{"formula": "CaO6V2", "sg": "C2/m, monoclinic", "case": "Te_V, dopant: Te, 16.7%", "xc": "hybrid DFT (HSE06)", "computed max. energy gap near EF [eV]": 2.654, "computed HOMO-LUMO gap [eV]": 1.159, "M_tot per cell [μ_B]": 1, "max. atomic spin moment ms [μ_B]": 0.210}
{"formula": "Ga6SSe5", "sg": "P3m1, trigonal", "case": "neutral Vac_Se (site 2 of 5), supercell size: 36 atoms", "xc": "HSE06+D3(BJ)", "computed max. energy gap near EF [eV]": 0.989, "computed HOMO-LUMO gap [eV]": 0.989}
{"formula": "alpha-PbO", "sg": "P4/nmm", "case": "Cr substituting for Pb, 1 in 16", "xc": "evGW@r2SCAN", "computed max. energy gap near EF [eV]": 0.725, "computed HOMO-LUMO gap [eV]": 0.725, "measured": "undoped PbO (tetragonal alpha-PbO (litharge), P4/nmm): band gap = 1.8 eV (single crystal, reflectivity)"}
{"formula": "I2Sr", "sg": "R-3m, rhombohedral", "case": "Br_I (site 2 of 2), site fraction 1/16", "xc": "HSE06+D3", "computed max. energy gap near EF [eV]": 4.828, "computed HOMO-LUMO gap [eV]": 4.828}